DFT results

## ordered Ba$_{0.5}$Sr$_{0.5}$Zr$_{0.5}$Hf$_{0.5}$O$_3$ in F$\bar{4}$3m
SCAN results
calculated minimum direct band gap: 3.957 eV

## RuPt$_2$Ni in P4/mmm, uniaxially strained by -2.4% along [110]
DFT-PBEsol results
average transverse strain: 0.670 %

## Fe$_3$Ni$_6$GeSi$_2$ in P$\bar{3}$m1
MACE-MPA-0 (machine-learned potential) results
remark: without LO-TO splitting
highest phonon wavenumber at q = 0 (without LO–TO splitting): 277 cm-1

## rhombohedral KNbO3 in R3m
RPBE results
remark: doubtful
hole effective mass m$_h$* harmonically averaged over directions: 1.739 m0

## ordered GaAs$_{0.5}$Sb$_{0.5}$ in P3m1, lattice parameters set to In$_2$AsSb values
PET-MAD-S 1.6 (machine-learned potential) results
remark: without LO-TO splitting
highest phonon wavenumber at q = 0 (without LO–TO splitting): 193 cm-1

## MgZn$_2$O$_3$ in Imm2, uniaxially strained by +1.2% along [001]
SevenNet-0 (machine-learned potential) results
cell volume per atom: 12.4 Å³ per atom

## PbCdSSe in Pmm2, lattice parameters set to PbZnSSe values
DFT-r2SCAN results
electron effective mass m*: 0.43 m0

## ordered In$_{0.5}$Al$_{0.5}$P in P$\bar{4}$m2, lattice parameters set to GaAlP$_2$ values
DFT-r2SCAN results
single-crystal elastic constant C33: 153.4 GPa
single-crystal elastic constant C44: 50.84 GPa

## ordered PbZr$_{0.5}$Ti$_{0.5}$O$_3$ in Pmm2, biaxial ε$_∥$ = +1%, (010) plane
SevenNet-0 (machine-learned potential) results
elastic strain energy: 1.153 meV/atom
average of the two in-plane principal stresses (tension taken as positive): 1.241 GPa

## Ge$_2$N$_2$O in Cmc2$_1$, biaxial ε$_∥$ = +0.5%, (001) plane
PBE0@PBE results
calculated minimum direct band gap: 5.064 eV

## TiSnTe4 in P2/m, on the lattice of ZrSnTe4
rev-vdW-DF2 results
average DOS within approximately ±0.2 eV of the Fermi level: 0.551 states/eV per atom

## Ti4In2CN in P-3m1, +3% uniaxial strain along [11-20], other dimensions held
DFT (LDA) results
average DOS within approximately ±0.2 eV of the Fermi level: 0.391 states/eV per atom

## rhombohedral BiFeO$_3$ in R3c, biaxial ε$_∥$ = -0.5%, (0001) plane
SevenNet-l3i5 (machine-learned potential) results
elastic strain energy: 0.542 meV/atom
average of the two in-plane principal stresses (tension taken as positive): -1.318 GPa

## In$_2$SbBi in P2$_1$/m, biaxial ε$_∥$ = +2.4%, (001) plane
DFT-PBEsol results
average DOS within approximately ±0.2 eV of the Fermi level: 0.267 states/eV per atom
average of the two in-plane principal stresses (tension taken as positive): 1.028 GPa

## Pb7Sn in P3m1
revPBE results
average DOS within approximately ±0.2 eV of the Fermi level: 0.261 states/eV per atom

## CuGaW$_2$O$_8$ in P2
DFT-PBEsol results
cell volume per atom: 10.7 Å³ per atom

## Cd$_2$ZnTe$_3$ in Cmc2$_1$, biaxial ε$_∥$ = -1%, (010) plane
DFT-PBE results
cell volume per atom: 34.0 Å³ per atom

## SrAl$_2$Si$_2$ in P$\bar{3}$m1
DFT-PBE results
average DOS within approximately ±0.2 eV of the Fermi level: 0.130 states/eV per atom

## HfPtS$_2$Te$_2$, atomically thin sheet, in-plane uniaxial ε = +2%, ⊥ shortest lattice translation
optB86b-vdW results
average DOS within approximately ±0.2 eV of the Fermi level: 0.246 states/eV per atom
elastic strain energy: 1.361 meV/atom
2D uniaxial stress σ (positive in tension): 0.687 N/m

## LiBiCl$_4$, atomically thin sheet
DFT-r2SCAN results
E$_{vac}$ − E$_{VBM}$: 7.67 eV

## zinc-blende AlP in F-43m, +3.6% uniaxial strain along [110], other dimensions held
DFT-PBE results
remark: without LO-TO splitting
highest phonon wavenumber at q = 0 (without LO–TO splitting): 418 cm-1
measured: unstrained AlP (sphalerite, F-43m): zone-centre TO phonon 439 cm⁻¹ (298 K)

## rock-salt TiC
DFT-PBEsol results
single-crystal elastic constant C44: 171.0 GPa
melting temperature T$_m$: 3030 K
Poisson's ratio (Voigt–Reuss–Hill average): 0.214
longitudinal acoustic velocity (polycrystalline average): 10.15 km/s
transverse acoustic velocity v$_T$ in polycrystalline form: 6.119 km/s
θ$_D$ from elastic constants: 938.2 K
measured: C44 175 GPa (cubic, single crystal, 298 K), melting point 3067 °C, or 3340 K (fcc), Poisson's ratio 0.19, longitudinal speed of sound 10.12 km/s (ceramic, ultrasonic pulse-echo), transverse speed of sound 6.1 km/s (ceramic, 96% dense, pulse-echo ultrasonic), Debye temperature 935 K (single crystal, 295 K, from elastic constants, ultrasonic coherent pulse/cw velocities along [110])

## CrCl$_3$, atomically thin sheet, +1% in-plane biaxial strain
DFT (LDA) results
conduction band minimum below the vacuum level: 4.95 eV

## HfTaV$_2$Si$_4$ in Pmmm
revPBE results
remark: doubtful: it includes the strain energy of another functional's geometry
formation energy per atom: -0.26 eV per atom

## ordered Al$_{1.5}$In$_{1.5}$N$_2$P in Amm2
DFT (LDA) results
remark: doubtful: the average over energy may be far from the value at the Fermi level itself, and can even change the other way
average DOS within approximately ±0.4 eV of the Fermi level: 0.167 states/eV per atom

## Se in Pm-3m, +3.6% biaxial strain in the (001) plane
DFT (LDA) results
average DOS within approximately ±0.2 eV of the Fermi level: 0.540 states/eV per atom

## Cd3ZnSe4 in P21, +1.5% uniaxial strain along [001]
DFT-r2SCAN results
a-axis lattice constant: 7.324 Å
unit cell dimension b: 6.908 Å
c: 8.647 Å
density ρ: 5.455 g/cc
average nearest-neighbor distance: 2.557 Å
minimum first-shell distance around Se: 2.456 Å

## GeSb2Te4, sheet, +1% uniaxial strain in its plane, at right angles to a shortest lattice vector
DFT-r2SCAN results
elastic strain energy: 0.526 meV/atom
2D uniaxial stress σ (positive in tension): 0.854 N/m

## CdF$_2$, atomically thin sheet, +3.2% uniaxial strain along the shortest lattice vector
PET-OMat-S (machine-learned potential) results
lowest zone-center optical phonon frequency (negative if imaginary): 223.4 cm-1

## Sr$_3$MgCoO$_6$ in R$\bar{3}$c, FM spin arrangement
DFT-PBEsol results
cell volume per atom: 12.6 Å³ per atom

## Cs2Nb2I3Br3 in Amm2
DFT-r2SCAN results
electron effective mass m*: 1.44 m0

## TaNbO$_5$ in C2/m
DFT-PBEsol results
calculated electronic band gap: 1.80 eV